| compound | space group | system | method | remark | result | measured |
|---|---|---|---|---|---|---|
| Cd2ZnSSe2 | Cm | - | DFT (LDA) | - | formation enthalpy -0.63 eV atom⁻¹ | - |
| CdHg5S6 | P1 | - | SevenNet-0 (machine-learned potential) | - | mean atomic volume 26.3 Å^3/atom | - |
| rhodochrosite (MnCO3) | - | - | DFT-PBE | - | largest local magnetic moment (spin contribution) 4.865 μ_B | ordered moment = 5 μB (calcite, for Mn) |
| MgZnO2 | P3m1 | +2% biaxial strain in the (0001) plane, other dimensions held | LAK | - | computed minimum vertical band gap 2.353 eV | MgZnO2 (alloy, P63mc): band gap = 4.5 eV (film) |
| GaS | - | two-dimensional structure, -1.5% in-plane biaxial strain | DFT-PBEsol | - | nearest-neighbor distance averaged over all atoms 2.319 Å; vertical distance between the top and bottom atoms 4.664 Å; shortest center-to-vertex distance in the Ga coordination polyhedron 2.319 Å; largest Ga–ligand distance in the first coordination shell 2.436 Å | - |
| Pt3SSe5 | P3m1 | under biaxial strain of +2% in the (0001) plane | rev-vdW-DF2 | - | mean atomic volume 20.3 Å^3/atom | - |
| Ni8GeSi7 | Pm | +2% biaxial strain in the (100) plane | MACE-MPA-0 (machine-learned potential) | - | mean atomic volume 12.5 Å^3/atom | - |
| MgCu3O4 | P3m1 | - | PW91 | doubtful: it includes the strain energy of another functional's geometry | formation enthalpy -0.98 eV atom⁻¹ | - |
| ZnSnCTe | I212121 | - | WC | - | computed energy gap 0.00 eV | - |
| GaBCO | - | two-dimensional structure, cell parameters taken from AlBCO | hybrid DFT (HSE06) | - | computed energy gap 2.75 eV | - |
| Ca2ZnO3 | P-6m2 | - | SevenNet-0 (machine-learned potential) | - | second-order elastic constant C44 52.67 GPa; Poisson's ratio (Hill) 0.344; longitudinal sound speed in the polycrystalline material 6.120 km/s; polycrystalline transverse sound velocity 2.987 km/s; ΘD (elastic) 403.9 K | - |
| Nb2W3C2N3 | Pm | +3% biaxial strain in the (010) plane, other dimensions held | DFT-PBEsol | - | N(E) within ~0.2 eV of EF 0.173 states/eV per atom | - |
| 2H-ZnS | - | - | Stillinger-Weber (force field) | - | relative energy E_rel (reference: R3m structure) 0.00 meV atom⁻¹ | - |
| zinc blende GaAs | - | - | revPBE | without LO-TO splitting | highest Γ-point phonon frequency 251 cm-1 | highest zone-centre phonon = 268.2 cm⁻¹ (far-infrared ellipsometry) |
| KCrS2 | R-3m | ferromagnetic (10-10) sheets with alternating magnetization | DFT (r2SCAN) | - | magnetic moment per atom 0.00 Bohr magnetons per atom | - |
| WMoRu5Ir | Amm2 | - | BLYP | - | N(E) within ~0.2 eV of EF 0.851 states/eV per atom | - |